Simulation summary

MnNi6Al (P4/mmm) by r²SCAN → magnetic moment 0.81 μB per atom; vs measured: MnNi6Al (alloy, Pm-3m): saturation moment per atom = 0.4662 μB (vibrating sample magnetometer down to 4.2 K)
Cs9Ni8O17 (No. 8) by r2SCAN+U (remark: the magnetic order is undecided) → magnetic moment 0.24 μB per atom
LaMnSbO (No. 129) by r2SCAN+rVV10 → magnetic moment 0.00 μB per atom
Ba3CuO2F4 (P21/m) by r2SCAN+rVV10 (remark: the magnetic order is undecided) → magnetic moment 0.10 μB per atom
Fe6AlSi (No. 123) by r²SCAN → magnetic moment 1.38 μB per atom; vs measured: Fe3Al0.5Si0.5 (alloy, Fm-3m): saturation moment per atom = 1.18 μB (spontaneous magnetisation at 300 K, vibrating sample magnetometer)
Zr3B4H3 (R-3m) by PBE → magnetic moment 0.00 μB per atom
SrNbO2N (No. 26) by r2SCANh → magnetic moment 0.00 μB per atom
BaNd2CuO5 (P4/mbm) by r²SCAN (remark: 4f moments left out; the magnetic order is undecided) → magnetic moment 0.11 μB per atom
AlP (No. 39) by r2SCANh → magnetic moment 0.00 μB per atom
Nb10C7 (No. 12) by r²SCAN → magnetic moment 0.00 μB per atom
Cs2Ag2La2BrCl9 (C2) by r2SCAN+rVV10 → magnetic moment 0.00 μB per atom
CaCuF4 (No. 140) by PBE → magnetic moment 0.00 μB per atom
CuFe2O4 (P21/m) by r2SCAN+rVV10 → magnetic moment 0.14 μB per atom; vs measured: CuFe2O4 (inverse spinel, Fd-3m): saturation moment per atom = 0.186 μB
LuYAg2Se4 (R-3m) by r2SCAN+rVV10 → magnetic moment 0.00 μB per atom
(CNCl)4(CCl4) (No. 82) by r2SCAN+D4 → magnetic moment 0.00 μB per atom
BeTiF4 (No. 88) by r2SCAN+U (remark: the magnetic order is undecided) → magnetic moment 0.33 μB per atom
TlAsO3 (Pbcm) by PBE → magnetic moment 0.00 μB per atom
ordered K0.2Na0.8 (No. 139) by PBE → magnetic moment 0.00 μB per atom
EuPd2As2 (No. 139) by r²SCAN → magnetic moment 0.00 μB per atom
TcPt (No. 187) by r²SCAN → magnetic moment 0.00 μB per atom
AgNiF4 (No. 14) by HSE06 → magnetic moment 0.00 μB per atom
K9V2P4F5 (I4mm) by r²SCAN (remark: the magnetic order is undecided) → magnetic moment 0.10 μB per atom
FrCs2Bi (No. 225) by r2SCAN+rVV10 → magnetic moment 0.00 μB per atom
Ca7Fe2O10 (No. 2) by r2SCAN+U → magnetic moment 0.00 μB per atom
BaSiO2S (P212121) by r2SCAN+rVV10 → magnetic moment 0.00 μB per atom
TiTa2WIr4 (P4/mmm) by PBE → magnetic moment 0.00 μB per atom
NaVWO6 (No. 149) by r²SCAN → magnetic moment 0.00 μB per atom
TiBeSi (No. 62) by r²SCAN → magnetic moment 0.00 μB per atom
rock-salt LuS (Fm-3m) by PBE → magnetic moment 0.00 μB per atom
Co2TeO6 (No. 12) by r2SCAN+U+rVV10 → magnetic moment 0.00 μB per atom
MoReB (No. 127) by PBE → magnetic moment 0.00 μB per atom
BaLu2F8 (No. 5) by PBE0 → magnetic moment 0.00 μB per atom